Relaxed structures from a DFT study of V on Al's site in Al2O3 (R-3c)

They can include metastable forms, forms that only their symmetry keeps from distorting, and reference structures, such as a clean host or a free molecule. Many lattices were held, and may come from another functional.

A supercell with the defect (31 Al, 48 O and 1 V atoms, charge +2), relaxed in r2SCAN:
80
Lattice="-4.7539 -8.2341 0 -9.5079 0 0 -4.7539 -2.7447 -8.6536" pbc="T T T"
Al -9.549 -8.187 -8.454
Al -7.15 -4.174 -8.454
Al -11.824 -4.104 -8.454
Al -14.261 -8.233 -8.412
O -13.316 -9.614 -7.575
O -15.93 -8.359 -7.576
O -11.166 -8.362 -7.566
O -8.79 -6.755 -7.578
O -13.539 -6.722 -7.576
O -10.964 -5.477 -7.579
O -6.188 -5.488 -7.567
O -8.769 -4.231 -7.578
O -11.168 -2.613 -7.567
O -8.659 -9.63 -7.544
O -13.517 -4.152 -7.541
O -6.344 -2.678 -7.546
Al -7.15 -6.864 -6.732
Al -11.878 -6.842 -6.732
Al -9.494 -2.759 -6.732
V -4.752 -2.744 -6.746
Al -16.566 -9.589 -6.218
Al -11.933 -9.552 -6.217
Al -14.283 -5.558 -6.217
Al -9.508 -5.489 -6.246
O -14.957 -9.72 -5.401
O -10.258 -9.729 -5.392
O -12.629 -8.095 -5.402
O -7.871 -8.142 -5.425
O -15.199 -6.889 -5.401
O -10.434 -6.861 -5.413
O -12.623 -5.582 -5.423
O -7.855 -5.607 -5.414
O -10.234 -4 -5.415
O -5.463 -4.019 -5.395
O -12.802 -2.719 -5.396
O -8.029 -2.745 -5.425
Al -9.5 -8.209 -4.554
Al -11.868 -4.134 -4.554
Al -7.155 -4.122 -4.554
Al -14.261 -8.234 -4.539
Al -11.887 -6.862 -4.082
Al -7.128 -6.862 -4.081
Al -9.508 -2.741 -4.081
Al -4.755 -2.743 -4.014
O -10.959 -8.234 -3.251
O -6.405 -5.372 -3.251
O -11.159 -2.859 -3.25
O -6.209 -8.236 -3.237
O -13.536 -6.971 -3.237
O -8.771 -6.974 -3.245
O -11.163 -5.383 -3.245
O -8.59 -4.108 -3.246
O -3.833 -4.123 -3.242
O -6.409 -2.853 -3.24
O -8.778 -1.257 -3.237
O -4.019 -1.256 -3.241
Al -9.507 -5.489 -2.418
Al -4.763 -5.496 -2.418
Al -7.133 -1.361 -2.418
Al -2.365 -1.376 -2.417
Al -14.262 -8.233 -1.917
Al -9.49 -8.236 -1.926
Al -11.896 -4.13 -1.926
Al -7.137 -4.099 -1.925
O -12.61 -8.331 -1.061
O -7.837 -8.35 -1.063
O -10.206 -6.755 -1.086
O -5.496 -6.756 -1.062
O -12.819 -5.506 -1.063
O -8.062 -5.461 -1.086
O -10.254 -4.253 -1.086
O -5.489 -4.223 -1.089
O -7.867 -2.613 -1.063
O -3.106 -2.643 -1.088
O -10.416 -1.38 -1.061
O -5.666 -1.368 -1.088
Al -11.83 -6.853 -0.288
Al -7.165 -6.819 -0.287
Al -9.528 -2.796 -0.288
Al -4.754 -2.744 -0.244

A supercell with the defect (63 Al, 96 O and 1 V atoms, charge +2), relaxed in r2SCAN:
160
Lattice="9.5079 -5.4894 -4.3268 0 10.9788 -4.3268 9.5079 5.4894 4.3268" pbc="T T T"
O 10.253 4.084 -7.543
O 7.919 5.547 -7.543
O 10.353 6.837 -7.543
V 9.508 5.49 -6.741
Al 9.492 2.676 -6.222
Al 7.08 6.91 -6.222
Al 11.953 6.882 -6.222
O 11.149 0.118 -5.412
O 8.577 1.356 -5.401
O 6.413 2.639 -5.413
O 11.144 2.651 -5.423
O 8.8 4.215 -5.395
O 13.524 4.234 -5.413
O 6.232 5.491 -5.423
O 10.966 5.514 -5.395
O 8.758 6.739 -5.395
O 13.553 6.75 -5.401
O 4.036 6.754 -5.412
O 11.148 8.326 -5.423
O 6.394 8.363 -5.401
O 8.587 9.595 -5.413
O 13.339 9.596 -5.412
Al 9.508 0.002 -4.558
Al 4.756 8.233 -4.558
Al 14.26 8.233 -4.558
Al 7.105 4.114 -4.542
Al 11.9 4.096 -4.542
Al 9.518 8.258 -4.542
Al 9.467 -2.697 -4.131
Al 7.126 1.368 -4.082
Al 11.885 1.362 -4.082
Al 4.745 5.494 -4.082
Al 14.268 5.487 -4.082
Al 16.618 9.547 -4.131
Al 2.439 9.618 -4.131
Al 7.13 9.612 -4.082
Al 11.894 9.612 -4.082
Al 9.508 5.489 -4.007
O 12.587 -2.873 -3.251
O 7.862 2.86 -3.251
O 12.608 5.379 -3.251
O 0.726 7.004 -3.251
O 8.054 8.229 -3.251
O 15.211 12.338 -3.251
O 7.852 -2.881 -3.24
O 5.485 -1.265 -3.247
O 10.23 -1.274 -3.248
O 8.054 -0.005 -3.246
O 12.804 -0.005 -3.245
O 5.483 1.263 -3.25
O 10.236 1.257 -3.247
O 14.989 1.257 -3.237
O 3.103 2.859 -3.237
O 12.607 2.851 -3.246
O 5.674 4.125 -3.246
O 10.43 4.112 -3.243
O 15.181 4.117 -3.25
O 3.102 5.383 -3.245
O 7.855 5.38 -3.243
O 5.479 6.975 -3.247
O 10.24 6.976 -3.243
O 14.993 6.977 -3.246
O 3.29 8.246 -3.248
O 12.81 8.236 -3.247
O 17.585 8.24 -3.24
O 5.477 9.496 -3.246
O 10.243 9.493 -3.246
O 15.004 9.496 -3.248
O 3.087 11.109 -3.24
O 7.861 11.088 -3.25
O 12.619 11.091 -3.245
O 10.432 12.352 -3.237
Al 7.13 -1.359 -2.402
Al 11.879 -1.367 -2.405
Al 4.758 2.749 -2.409
Al 9.506 2.735 -2.395
Al 14.256 2.746 -2.409
Al 2.385 6.864 -2.406
Al 7.124 6.868 -2.395
Al 11.894 6.865 -2.395
Al 16.628 6.854 -2.402
Al 4.766 10.973 -2.402
Al 9.51 10.973 -2.409
Al 14.26 10.97 -2.405
Al 4.769 0.001 -1.938
Al 9.506 -0.002 -1.917
Al 14.259 -0.003 -1.922
Al 2.377 4.121 -1.922
Al 7.132 4.118 -1.907
Al 11.883 4.117 -1.907
Al 16.631 4.129 -1.938
Al 4.754 8.237 -1.917
Al 9.509 8.233 -1.907
Al 14.265 8.233 -1.917
Al 7.124 12.338 -1.938
Al 11.889 12.349 -1.922
O 3.839 -1.366 -1.086
O 1.647 -0.095 -1.059
O 6.408 -0.11 -1.086
O 11.156 -0.121 -1.081
O 15.927 -0.115 -1.064
O 4.049 1.484 -1.091
O 8.782 1.482 -1.082
O 13.539 1.481 -1.074
O 18.275 1.474 -1.059
O 1.445 2.732 -1.064
O 6.213 2.749 -1.08
O 10.965 2.742 -1.077
O 15.706 2.764 -1.091
O 4.021 4.003 -1.074
O 8.783 4.006 -1.08
O 13.529 4.006 -1.08
O 18.28 4.008 -1.086
O 6.4 5.602 -1.077
O 11.155 5.603 -1.08
O 15.907 5.604 -1.086
O 3.825 6.867 -1.081
O 8.586 6.859 -1.08
O 13.342 6.864 -1.082
O 6.4 8.122 -1.082
O 11.159 8.125 -1.077
O 8.782 9.713 -1.08
O 13.543 9.722 -1.081
O 6.209 10.974 -1.086
O 10.964 10.984 -1.074
O 8.769 12.22 -1.091
O 6.405 13.827 -1.086
O 11.152 13.851 -1.064
O 8.602 15.09 -1.059
Al 2.434 1.385 -0.29
Al 16.6 1.415 -0.29
Al 9.49 13.668 -0.29
Al 7.134 1.372 -0.247
Al 11.884 1.368 -0.24
Al 4.751 5.493 -0.24
Al 9.508 5.489 -0.24
Al 14.261 5.492 -0.247
Al 7.13 9.604 -0.247
Al 11.889 9.608 -0.24
Al 9.511 2.742 0.242
Al 4.766 2.751 0.239
Al 14.251 2.751 0.239
Al 7.127 6.86 0.242
Al 11.885 6.866 0.242
Al 9.508 10.965 0.239
O 5.671 1.372 1.08
O 7.862 2.632 1.084
O 12.615 2.632 1.09
O 5.48 4.227 1.09
O 10.236 4.229 1.091
O 8.053 5.489 1.091
O 12.806 5.493 1.084
O 10.235 6.75 1.091
O 7.856 8.343 1.084
O 10.429 9.609 1.09
O 7.861 10.872 1.08
Al 7.132 4.113 1.902
Al 11.888 4.119 1.901
Al 9.504 8.236 1.901
Al 9.508 5.489 2.397

A supercell with the defect (31 Al, 48 O and 1 V atoms, charge +2), relaxed in HSE06:
80
Lattice="-4.7509 -8.2288 0 -9.5018 0 0 -4.7509 -2.7429 -8.6486" pbc="T T T"
Al -14.252 -8.229 -8.402
Al -9.546 -8.18 -8.449
Al -7.145 -4.176 -8.449
Al -11.813 -4.1 -8.449
O -13.304 -9.609 -7.569
O -15.922 -8.358 -7.57
O -11.161 -8.357 -7.561
O -8.785 -6.752 -7.573
O -13.531 -6.715 -7.57
O -10.958 -5.473 -7.573
O -6.183 -5.486 -7.562
O -8.762 -4.23 -7.572
O -11.16 -2.61 -7.562
O -8.666 -9.633 -7.527
O -13.51 -4.136 -7.525
O -6.328 -2.684 -7.529
V -4.749 -2.743 -6.754
Al -7.147 -6.862 -6.728
Al -11.871 -6.837 -6.728
Al -9.487 -2.758 -6.728
Al -16.555 -9.586 -6.206
Al -11.925 -9.545 -6.206
Al -14.277 -5.556 -6.206
Al -9.502 -5.486 -6.24
O -14.946 -9.714 -5.396
O -10.249 -9.728 -5.39
O -12.621 -8.089 -5.397
O -7.865 -8.138 -5.42
O -15.19 -6.886 -5.396
O -10.428 -6.858 -5.41
O -12.615 -5.58 -5.418
O -7.85 -5.604 -5.41
O -10.227 -3.998 -5.411
O -5.456 -4.013 -5.393
O -12.8 -2.718 -5.393
O -8.024 -2.743 -5.42
Al -9.495 -8.208 -4.553
Al -11.862 -4.131 -4.553
Al -7.148 -4.12 -4.553
Al -14.252 -8.229 -4.534
Al -11.879 -6.858 -4.077
Al -7.124 -6.859 -4.077
Al -9.501 -2.741 -4.077
Al -4.752 -2.743 -4.014
O -10.952 -8.23 -3.249
O -6.205 -8.231 -3.233
O -13.527 -6.967 -3.233
O -8.765 -6.97 -3.242
O -11.156 -5.38 -3.242
O -6.401 -5.369 -3.249
O -8.584 -4.106 -3.242
O -3.83 -4.121 -3.237
O -11.152 -2.858 -3.248
O -6.405 -2.852 -3.236
O -8.773 -1.257 -3.233
O -4.017 -1.256 -3.237
Al -9.501 -5.486 -2.418
Al -4.761 -5.493 -2.417
Al -7.127 -1.359 -2.417
Al -2.363 -1.377 -2.417
Al -14.253 -8.229 -1.912
Al -9.482 -8.233 -1.924
Al -11.891 -4.13 -1.924
Al -7.133 -4.095 -1.924
O -12.602 -8.326 -1.057
O -7.83 -8.345 -1.058
O -10.196 -6.752 -1.085
O -5.494 -6.753 -1.058
O -12.812 -5.505 -1.058
O -8.058 -5.455 -1.084
O -10.25 -4.254 -1.084
O -5.486 -4.221 -1.087
O -7.863 -2.61 -1.058
O -3.104 -2.643 -1.087
O -10.409 -1.381 -1.057
O -5.662 -1.367 -1.087
Al -11.817 -6.849 -0.291
Al -7.162 -6.811 -0.29
Al -9.525 -2.799 -0.291
Al -4.751 -2.743 -0.243

A supercell with the defect (31 Al, 48 O and 1 V atoms, charge +2), relaxed in PBEsol:
80
Lattice="-4.7727 -8.2666 0 -9.5455 0 0 -4.7727 -2.7555 -8.6721" pbc="T T T"
Al -9.587 -8.221 -8.468
Al -7.177 -4.19 -8.467
Al -11.872 -4.121 -8.467
Al -14.318 -8.267 -8.424
O -13.365 -9.653 -7.59
O -8.697 -9.676 -7.558
O -15.994 -8.396 -7.59
O -11.211 -8.397 -7.581
O -8.826 -6.781 -7.593
O -13.594 -6.746 -7.591
O -11.006 -5.499 -7.593
O -6.211 -5.51 -7.581
O -8.804 -4.25 -7.593
O -13.575 -4.163 -7.555
O -6.362 -2.687 -7.56
O -11.214 -2.622 -7.581
V -4.771 -2.755 -6.757
Al -11.926 -6.87 -6.748
Al -7.178 -6.893 -6.749
Al -9.531 -2.77 -6.748
Al -9.546 -5.511 -6.255
Al -16.634 -9.631 -6.226
Al -11.976 -9.591 -6.225
Al -14.342 -5.577 -6.225
O -15.013 -9.761 -5.412
O -10.296 -9.771 -5.401
O -7.903 -8.175 -5.437
O -12.678 -8.125 -5.413
O -15.262 -6.917 -5.412
O -10.478 -6.889 -5.423
O -12.672 -5.605 -5.435
O -7.885 -5.632 -5.424
O -10.273 -4.014 -5.425
O -5.484 -4.032 -5.405
O -8.06 -2.757 -5.437
O -12.857 -2.731 -5.406
Al -14.318 -8.267 -4.55
Al -9.539 -8.244 -4.566
Al -11.916 -4.15 -4.565
Al -7.182 -4.14 -4.566
Al -11.934 -6.89 -4.086
Al -7.157 -6.89 -4.086
Al -9.545 -2.753 -4.085
Al -4.774 -2.755 -4.021
O -11.001 -8.267 -3.256
O -8.806 -7.004 -3.25
O -11.208 -5.403 -3.25
O -6.432 -5.392 -3.257
O -8.622 -4.125 -3.251
O -11.204 -2.873 -3.256
O -6.232 -8.269 -3.243
O -13.59 -7.001 -3.242
O -3.846 -4.14 -3.248
O -6.436 -2.867 -3.245
O -8.814 -1.261 -3.243
O -4.035 -1.26 -3.247
Al -9.545 -5.511 -2.425
Al -4.782 -5.518 -2.425
Al -7.161 -1.367 -2.425
Al -2.374 -1.383 -2.424
Al -14.318 -8.266 -1.916
Al -9.527 -8.27 -1.925
Al -11.943 -4.148 -1.925
Al -7.166 -4.116 -1.925
O -12.66 -8.366 -1.061
O -7.866 -8.386 -1.064
O -10.244 -6.781 -1.087
O -5.517 -6.783 -1.062
O -12.872 -5.529 -1.064
O -8.097 -5.482 -1.086
O -10.294 -4.274 -1.087
O -5.51 -4.243 -1.091
O -3.117 -2.653 -1.09
O -7.898 -2.622 -1.064
O -10.459 -1.386 -1.061
O -5.69 -1.374 -1.09
Al -11.877 -6.88 -0.29
Al -7.193 -6.847 -0.289
Al -9.566 -2.808 -0.29
Al -4.772 -2.756 -0.247
